| compound | symmetry | case | experimental value | method | remark | result |
|---|---|---|---|---|---|---|
| chalcopyrite silver selenogallate | I-42d | S substitutional on Se, 1 out of 20 | undoped AgGaSe2 (I-42d): band gap = 1.76 eV (powder, room-temperature reflectance) | HSE06@PBE | - | calculated max. energy gap near EF 1.452 eV; calculated energy gap between occupied and unoccupied states 1.452 eV |
| Th2CeO6 | Immm | neutral Ce vacancy, 36-atom cell | - | PBEsol | - | calculated max. energy gap near EF 1.646 eV; calculated energy gap between occupied and unoccupied states 0.000 eV |
| ordered In1.5Ga0.5O3 | R3 | - | - | PBE | - | calculated max. energy gap near EF 1.420 eV; calculated energy gap between occupied and unoccupied states 1.420 eV |
| SrTiO3 (strontium titanium trioxide) | R3m | In substitutional on Ti, 1 out of 7 | undoped SrTiO3 (cubic perovskite, Pm-3m): band gap = 3.3 eV (indirect, approximate) | revPBE | - | calculated max. energy gap near EF 2.478 eV; calculated energy gap between occupied and unoccupied states 0.000 eV |
| ordered Sn0.2Si0.8 | Cm | Al substitutional on Sn (site 2 of 2), 1 out of 6 | - | HSE06 | - | calculated max. energy gap near EF 0.341 eV; calculated energy gap between occupied and unoccupied states 0.000 eV |
| Mg3ZnS3O | Amm2 | - | - | r2SCAN | - | calculated max. energy gap near EF 2.794 eV; calculated energy gap between occupied and unoccupied states 2.794 eV |
| GeSi2C3 | P3m1 | Al substitutional on Si (site 3 of 4), 25% Al doping | - | PBEsol | - | calculated max. energy gap near EF 1.219 eV; calculated energy gap between occupied and unoccupied states 0.000 eV |
| PbBr2 (plumbous bromide) | P3m1 | neutral native Pb interstitial, calculated in a cell of 36 atoms | undoped PbBr2 (Pnma): band gap = 4.1 eV (8 K, two-photon excitation spectroscopy) | LDA | - | calculated max. energy gap near EF 1.508 eV; calculated energy gap between occupied and unoccupied states 0.704 eV |
| YAl2N3 | P-3m1 | - | - | PBE | - | calculated max. energy gap near EF 0.648 eV; calculated energy gap between occupied and unoccupied states 0.648 eV |
| BaSnO3 (barium metastannate) | Cmmm | neutral missing O atom (site 2 of 2), (110)-oriented, in-plane biaxial strain of -1.2%, supercell size 30 atoms | undoped BaSnO3 (perovskite, Pm-3m): band gap = 3.1 eV | PBE0@PBE | - | calculated max. energy gap near EF 1.824 eV; calculated energy gap between occupied and unoccupied states 1.824 eV |
| ordered CdSe0.5Te0.5 | P3m1 | - | - | HSE06@PBE | - | calculated max. energy gap near EF 0.898 eV; calculated energy gap between occupied and unoccupied states 0.898 eV |
| HfZr3O8 | P-4m2 | neutral Hf-on-Zr antisite (site 1 of 2), 48-atom cell | - | PBEsol | - | calculated max. energy gap near EF 4.103 eV; calculated energy gap between occupied and unoccupied states 4.103 eV |
| Cd3ZnS2Se2 | P3m1 | - | - | HSE06@PBE | - | calculated max. energy gap near EF 1.522 eV; calculated energy gap between occupied and unoccupied states 1.522 eV |
| Cs3TeF | Pm-3m | - | - | r2SCAN | - | calculated max. energy gap near EF 2.822 eV; calculated energy gap between occupied and unoccupied states 2.822 eV |
| SnSi4C5 | P3m1 | Bi substituting for Sn, 1 in 4 | - | HSE06 | doubtful | calculated max. energy gap near EF 0.814 eV |
| ordered AlP0.6As0.4 | Cm | - | - | WC | - | calculated max. energy gap near EF 1.153 eV; calculated energy gap between occupied and unoccupied states 1.153 eV |
| Cs3BiSbBr9 | P3m1 | neutral Cs interstitial, 28-atom cell | - | LDA | doubtful: the moment doesn't fit the electron count, so bands are partly filled on this k-mesh | calculated max. energy gap near EF 2.134 eV; calculated energy gap between occupied and unoccupied states 0.000 eV |
| ScInAl2N4 | R3m | - | - | HSE06 | - | calculated max. energy gap near EF 2.741 eV; calculated energy gap between occupied and unoccupied states 2.741 eV |
| Si2N2O | Cmc21 | Al substituting for Si, 1 in 12 | - | PBE | doubtful: the moment doesn't fit the electron count, so bands are partly filled on this k-mesh | calculated max. energy gap near EF 4.741 eV; calculated energy gap between occupied and unoccupied states 0.000 eV |
| ferroelectric lithium metaniobate | - | neutral native Li interstitial, calculated in a cell of 40 atoms | undoped LiNbO3 (R3c): band gap = 4.0 eV (approximate) | rSCAN | - | calculated max. energy gap near EF 3.382 eV; calculated energy gap between occupied and unoccupied states 0.000 eV |
| ordered In1.5Al0.5O3 | R3 | - | - | PBE | - | calculated max. energy gap near EF 1.635 eV; calculated energy gap between occupied and unoccupied states 1.635 eV |
| K2TaNbO6 | P4mm | Mo substitutional on Ta, 1 out of 4 | undoped KTa0.5Nb0.5O3 (alloy): band gap = 3.6 eV | PBE | doubtful: the moment doesn't fit the electron count, so bands are partly filled on this k-mesh | calculated max. energy gap near EF 1.293 eV; calculated energy gap between occupied and unoccupied states 0.000 eV |
| Na3CaYSe4 | P-43m | - | - | PBEsol | - | calculated max. energy gap near EF 2.456 eV; calculated energy gap between occupied and unoccupied states 2.456 eV |
| M-YTaO4 | C2/c | Mg substituting for Y, 1 in 4 | undoped YTaO4 (C2/c): optical gap = 5.0 eV (single crystal, absorption edge from Tauc plots of polarized transmittance) | HSE06 | - | calculated max. energy gap near EF 5.033 eV; calculated energy gap between occupied and unoccupied states 0.245 eV; total spin moment ms of the cell 1 μB; largest single-site spin moment (m_max) 0.280 μB |
| Si6Sn3GeC2 | P3 | - | - | PBE | - | calculated max. energy gap near EF 0.516 eV; calculated energy gap between occupied and unoccupied states 0.516 eV |
| beta-carborundum | - | N substitutional on C, 6.25% N doping | undoped SiC (3C, F-43m): band gap = 2.2 eV (298 K) | r2SCAN | - | calculated max. energy gap near EF 1.543 eV; calculated energy gap between occupied and unoccupied states 0.000 eV |
| LiCl (lithium chloride) | Immm | S substitutional on Cl, +1.6% (110) epitaxial strain, dopant fraction 1/16 | undoped LiCl (Fm-3m): band gap = 9.5 eV (approximate, exciton absorption not clearly separated, optical absorption) | PBEsol | - | calculated max. energy gap near EF 4.924 eV; calculated energy gap between occupied and unoccupied states 0.199 eV |
| YScInN3 | P3m1 | neutral antisite In on the Sc sublattice, calculated in a cell of 24 atoms | - | HSE06 | - | calculated max. energy gap near EF 2.537 eV; calculated energy gap between occupied and unoccupied states 2.537 eV |
| monoclinic hafnium(IV) oxide | - | - | band gap = 5.7 eV (monoclinic) | HSE06@PBE | - | calculated max. energy gap near EF 5.858 eV; calculated energy gap between occupied and unoccupied states 5.858 eV |
| c-boron nitride | - | O substitutional on N, 1 out of 27 | undoped BN (cubic, F-43m): band gap = 6.0 eV (uncertainty 0.5 eV, X-ray emission spectra) | PBE+D3(BJ) | - | calculated max. energy gap near EF 4.363 eV; calculated energy gap between occupied and unoccupied states 0.000 eV |
| Ba2LaTaO6 | R-3 | - | - | HSE06 | - | calculated max. energy gap near EF 5.159 eV; calculated energy gap between occupied and unoccupied states 5.159 eV |
| cubic BaZrO3 | Pm-3m | As substituting for O, 16.7% As | undoped BaZrO3 (Pm-3m): band gap = 4.97 eV (powder, 295 K, diffuse reflectance) | r2SCAN | - | calculated max. energy gap near EF 0.926 eV; calculated energy gap between occupied and unoccupied states 0.000 eV |